Computed values

compound, space group, case, measured, theory, remark, result
tetragonal ZrO2 (zirconium dioxide), P42/nmc, "substitutional Sn on the Zr site (Sn(Zr)), 1 of 16 replaced", "undoped ZrO2 (tetragonal, P42/nmc): band gap = 5.8 eV", r2SCANh, -, computed widest gap in the density of states around E_F 5.533 eV; computed HOMO-LUMO energy gap ΔE_HL 5.533 eV
2H β-CuCNS, -, "substitutional Se on the N site (Se(N)), 1 of 8 replaced", undoped CuCNS (P63mc): band gap = 3.6 eV, rev-vdW-DF2, -, computed widest gap in the density of states around E_F 1.168 eV; computed HOMO-LUMO energy gap ΔE_HL 0.000 eV
rhombohedral sodium scandium silver fluoride (Na2ScAgF6), R3, -, -, r²SCAN, -, computed widest gap in the density of states around E_F 3.703 eV; computed HOMO-LUMO energy gap ΔE_HL 3.703 eV
orthorhombic cadmium zinc selenide (Cd3Zn5Se8), Pmm2, "neutral Zn on the Cd site (Zn(Cd)) (site 2 of 3), 32 atoms per supercell", -, HSE, -, computed widest gap in the density of states around E_F 1.952 eV; computed HOMO-LUMO energy gap ΔE_HL 1.952 eV
rhombohedral ZnTiF6 (zinc hexafluorotitanate), R-3, -, -, HSE, -, computed widest gap in the density of states around E_F 6.846 eV; computed HOMO-LUMO energy gap ΔE_HL 6.846 eV
monoclinic BiAt, C2/m, -, -, r2SCAN+D3(BJ), -, computed widest gap in the density of states around E_F 0.594 eV; computed HOMO-LUMO energy gap ΔE_HL 0.594 eV
bixbyite indium(III) oxide, Ia-3, "substitutional Au on the In site (Au(In)) (site 1 of 2), 1 of 16 replaced", "undoped In2O3 (cubic, Ia-3): band gap = 2.6 eV (indirect, forbidden)", HSE, doubtful, computed widest gap in the density of states around E_F 1.621 eV
ZnWO4, P2/c, "Lu substituting for W, 1 in 4", -, HSE, -, computed widest gap in the density of states around E_F 2.131 eV; total spin moment per cell 3 μ_B; largest atomic spin magnetic moment 0.714 μ_B